DFT (r2SCAN) gives TaNb2Si6 (I212121) (I212121 order with 67% unlike pairs) a volume of 15 Å³/atom.

DFT (r2SCAN) predicts that Ag₄Au₅Cu (P2/m, No. 10) has a volume of 17 Å³/atom.

HSE06+D3 gives GeBr4 (I-42m) a volume of 39 Å³/atom. Measurements on GeBr4 (P21/c) find a volume of 34.68 Å³/atom (93 K, diffraction).

v2-sregTM predicts that Ga₂Al₃B₃As₈ (P6̄m2, No. 187) has a reflectance at 589 nm of 30.08 %, a refractive index at 589 nm of 2.443, an extinction coefficient at 589 nm of 1.457, a refractive index at 193 nm of 1.334 and an extinction coefficient at 193 nm of 2.214.